{"formula": "Ag3Ni2F7", "sg": "C2/m", "xc": "r²SCAN+U", "density [g cm⁻³]": 5.67, "signed distance to the hull of all other phases (positive above) [meV per atom]": 65}
{"formula": "BaBe4O5", "sg": "Cmcm", "xc": "DFT-r2SCAN", "bulk modulus K [GPa]": 141}
{"formula": "NaEuCu2F8", "sg": "I422", "xc": "DFT-r2SCAN", "site magnetic moment (max.) [μB]": 5.95, "magnetization [T]": 0.62, "energy of the lowest non-ferromagnetic order relative to the ferromagnetic state [meV per magnetic atom]": 2}
{"formula": "EuIrZn2Sb", "sg": "I4mm", "xc": "DFT-r2SCAN", "average volume per atom [Å³ per atom]": 21.2}
{"formula": "Sr4ZnOS4", "sg": "R-3m", "case": "NM calculation", "xc": "DFT-r2SCAN", "density [g cm⁻³]": 3.79, "cohesive energy per atom [eV per atom]": 4.51, "DOS at the Fermi level [per eV per atom]": 0.079}
{"formula": "La2MoO6", "sg": "Ccce", "xc": "r²SCAN+rVV10", "calculated direct band gap [eV]": 3.08, "lab value": "La2MoO6 (I-42m): band gap 3.65 eV (powder, absorption edge from reflection spectrum)"}
{"formula": "RbBiF6", "sg": "P43", "xc": "DFT-r2SCAN", "average volume per atom [Å³ per atom]": 18.5, "lab value": "RbBiF6 (R-3): volume 16.93 Å³/atom (diffraction)"}
{"formula": "cesium calcium bromide", "sg": "Cmcm", "xc": "r²SCAN+rVV10", "ΔEf [eV per atom]": -2.25}